crystal	symmetry	system	functional	remark	result	measured
CaCd2Cs2O4	C2/m	substitutional As on the O site (6-fold site), substituted fraction x = 1/12	DFT (PBEsol)	-	net spin magnetisation per cell 1 μB; largest atomic spin magnetic moment 0.398 μB	-
CoMnNi8Pt4	P-1	-	HSE06 hybrid DFT	doubtful: it includes the strain energy of another functional's geometry	mixing energy relative to CoPt2Ni4 and MnPt2Ni4 in the C2/m structure -12.97 meV per atom	-
HfSTe5Zr2	Cm	-	TM	-	theoretical band-gap energy 0.00 eV	-
hexagonal Si2Y	-	substitutional Ru on the Si site, substituted fraction x = 1/16	HSE06 hybrid DFT	-	DOS within ~0.4 eV of E_F 0.350 states/eV per atom	-
Ba2Ge3NiPt4	P-4m2	neutral Ge-site vacancy (5-fold site), 30-atom supercell	DFT-LDA	-	DOS within ~0.4 eV of E_F 0.753 states/eV per atom	-
CsLiTeCl6	P312	neutral Cs interstitial, 27-atom cell, from the pure elements	DFT-LDA	doubtful: it includes the strain energy of another functional's geometry	E_form -1.47 eV	-
PtTa2Te6	C2/m	-	HSE06 hybrid DFT	-	DOS within ~0.4 eV of E_F 0.188 states/eV per atom	-
φ-AgIn2	I4/mcm	-	HSE06 hybrid DFT	-	cell volume per atom 22.8 Å³/atom	volume = 22.17 Å³/atom (diffraction)
BaCs2Sn2Te4	C2/m	neutral Sn-site vacancy, 27-atom supercell	r2SCAN+rVV10	doubtful	net spin magnetisation per cell 0.335 μB; largest atomic spin magnetic moment 0.163 μB	-
HgP2	P-3m1	neutral P-on-Hg antisite, 27-atom cell	rVV10	-	DOS within ~0.4 eV of E_F 0.166 states/eV per atom	-
Pt5Au4	I4/mmm	(100) surface, 8.5 Å film	r2SCAN+SOC	-	workfunction 5.18 eV	-
Se4Ti5	I4/m	substitutional Sc on the Ti site (7-fold site), substituted fraction x = 1/15	DFT (PBEsol)	-	ΔE_sub -0.21 eV	-